First-principles data

* Ba2P7I in P2_1/m: evGW0@r²SCAN computed widest gap near the Fermi level 2.777 eV, computed gap between filled and empty levels 2.777 eV
* InGaZnO4 in R3m, Pt substituting for Zn, 1 in 4: hybrid DFT (HSE06) computed widest gap near the Fermi level 1.247 eV, computed gap between filled and empty levels 1.247 eV; vs expt.: undoped InGaZnO4 (R-3m): band gap = 3.27 eV (powder, optical gap)
* chalcopyrite ZnSiAs2, Ir atom occupying a Si lattice site (IrSi), 1-in-8 replacement: hybrid DFT (HSE06) (remark: doubtful) computed widest gap near the Fermi level 0.421 eV, net spin moment of the cell 1 μB, largest spin moment on one atom 0.468 μB; vs expt.: undoped ZnSiAs2 (chalcopyrite, I-42d): band gap = 1.7 eV (300 K, direct)
* CuAlTe2 in I-42d, Ti substituting for Al, 1 in 8: hybrid DFT (HSE06) computed widest gap near the Fermi level 1.422 eV, computed gap between filled and empty levels 1.422 eV, net spin moment of the cell 1 μB, largest spin moment on one atom 0.930 μB; vs expt.: undoped CuAlTe2 (chalcopyrite, I-42d): band gap = 2.06 eV (300 K)